Calculated properties

DFT (PBE) run on YSc3In2N6 (No. 8) finished: formation energy = -1.10 eV per atom
HSE06@PBE run on InTe, sheet finished: ionization energy = 5.78 eV
DFT (PBEsol) run on FeCoCu (No. 156) finished: formation energy = 0.12 eV per atom
DFT (PBEsol) run on InNbC2 (No. 186), biaxially strained by -3% in the (0001) plane (remark: doubtful) finished: electron effective mass = 0.37 electron masses
DFT (PBE) run on AgMnO2 (P63/mmc), on the lattice of AgCoO2 finished: mean distance to the nearest neighbour = 1.984 Å, mean distance from the Mn site to its 6 nearest neighbours = 1.943 Å
DFT-LDA run on Bi2Te2S (R-3m), +1.2% biaxial strain in the (0001) plane finished: calculated band gap = 0.00 eV; vs expt.: unstrained Bi2Te2S (R-3m): band gap 0.22 eV (polycrystal, from the Seebeck coefficient against temperature)
r2SCAN meta-GGA run on VTaNb2N4 (No. 156), P3m1 ordering, 9% unlike pairs finished: volume = 10.3 Å³ per atom
HSE06 hybrid DFT run on corundum-type indium oxide (No. 167) finished: calculated band gap = 2.44 eV; vs expt.: band gap 3.0 eV (corundum type, approximate)
DFT (PBE) run on MgHgSe2 (No. 160), biaxially strained by -1.6% in the (0001) plane finished: volume = 28.3 Å³ per atom
PET-OMat-S (machine-learned potential) run on ZrTaNbN3 (No. 44), ε_[100] = +0.5%, uniaxial finished: energy relative to the unstrained cell = 0.197 meV/atom, uniaxial stress, positive in tension = 1.171 GPa
DFT (PBEsol) run on SrCaPI (No. 25), pressure: 3 GPa (remark: doubtful) finished: mean electronic relative permittivity = 5.073
HSE06@PBE run on HfSn3O8 (No. 12), biaxially strained by +0.8% in the (001) plane finished: calculated smallest direct gap = 3.630 eV
PW91 run on B2 TiPt (No. 221) finished: density of states within about 0.2 eV of the Fermi level = 1.421 states/eV per atom, mean Fermi velocity = 3.889 10⁵ m/s
DFT (PBE) run on MnCoNi6 (No. 25) finished: magnetic moment = 1.06 μB per atom
WC run on MoRe6Co (No. 187), biaxially strained by +1% in the (11-20) plane (remark: doubtful: the average over energy may be far from the value at the Fermi level itself, and can even change the other way) finished: density of states within about 0.2 eV of the Fermi level = 0.858 states/eV per atom
PET-OMAD-S (machine-learned potential) run on MgCdAsCl (No. 187) finished: bulk modulus = 49 GPa
PET-OMat-S (machine-learned potential) run on Al3PAs2 (C222) finished: bulk modulus = 72 GPa
PW91 run on Hg6S3SeTe2 (No. 156) (remark: doubtful: it includes the strain energy of another functional's geometry) finished: formation energy = -0.15 eV per atom
r2SCAN meta-GGA run on GeBiSbTe4 (No. 12), +2% equibiaxial strain in (001), other strain components zero (remark: doubtful: the average over energy may be far from the value at the Fermi level itself, and can even change the other way) finished: density of states within about 0.4 eV of the Fermi level = 0.386 states/eV per atom
rev-vdW-DF2 run on Ge2SbInTe5 (No. 156) finished: formation energy = -0.14 eV per atom
r2SCAN+rVV10 run on Re2S3Te (No. 31) finished: density of states within about 0.4 eV of the Fermi level = 0.745 states/eV per atom
DFT (PBEsol) run on SiC7 (P-43m) finished: volume = 6.8 Å³ per atom
DFT (PBEsol) run on ZrZn2In (P4/mmm) finished: lowest optical phonon at the zone centre (negative if imaginary) = 105.8 cm⁻¹
r2SCAN+rVV10 run on PdTe2 (P-3m1) finished: volume = 24.6 Å³ per atom; vs expt.: volume 23.90 Å³/atom (113 K, diffraction)